First-principles data

MgZnSi₂N₄ [Pc, #7], -1% equibiaxial strain in (001) by PBE → unit cell dimension a 5.003 angstrom, unit-cell parameter b 5.239 angstrom, cell length c 8.156 angstrom, calculated density 3.966 g cm⁻³, mean NN distance 1.827 angstrom, shortest Zn–X distance (X in the first shell) 2.058 angstrom
CaSrHf₂O₆ [Amm2, #38] by r2SCAN → calculated density 7.246 g cm⁻³, mean NN distance 2.146 angstrom, unit cell dimension a 4.101 angstrom, unit-cell parameter b 8.010 angstrom, cell length c 8.102 angstrom, Sr-site bond length averaged over the 6 nearest neighbours 2.666 angstrom
Mg10ZnPb [P-62m] by PBEsol → average volume per atom 22.1 Å3/atom
SrAg5 [P6/mmm] by PBEsol → unit cell dimension a 5.618 angstrom, cell length c 4.574 angstrom, calculated density 8.327 g cm⁻³, mean NN distance 2.877 angstrom [experiment: a = 5.67, c = 4.62 Å (hexagonal, x-ray diffraction), density 8.16 g/cm³ (hexagonal)]
kesterite Cu2ZnSnSe4 [I-4], +2% biaxial strain in the (001) plane, other dimensions held by PBE → calculated bandgap energy 0.00 eV [experiment: unstrained Cu2ZnSnSe4 (tetragonal, I-4): band gap 1.0 eV]
GeS₂ [P4₂/nmc, #137], -3% equibiaxial strain in (001) by GW (G0W0 from PBE) → calculated minimum vertical band gap 2.716 eV
MgSiN₂ [P3m1, #156], +1% equibiaxial strain in (0001) by PBE (remark: without LO-TO splitting) → highest Γ-point phonon frequency 1016 cm⁻¹ [experiment: unstrained MgSiN2 (wurtzite-derived orthorhombic, Pna21): highest zone-centre phonon 1026 cm⁻¹ (powder, Raman)]
GaB2N2P [P3m1] by PBEsol (remark: doubtful) → static dielectric constant ε_0 11.3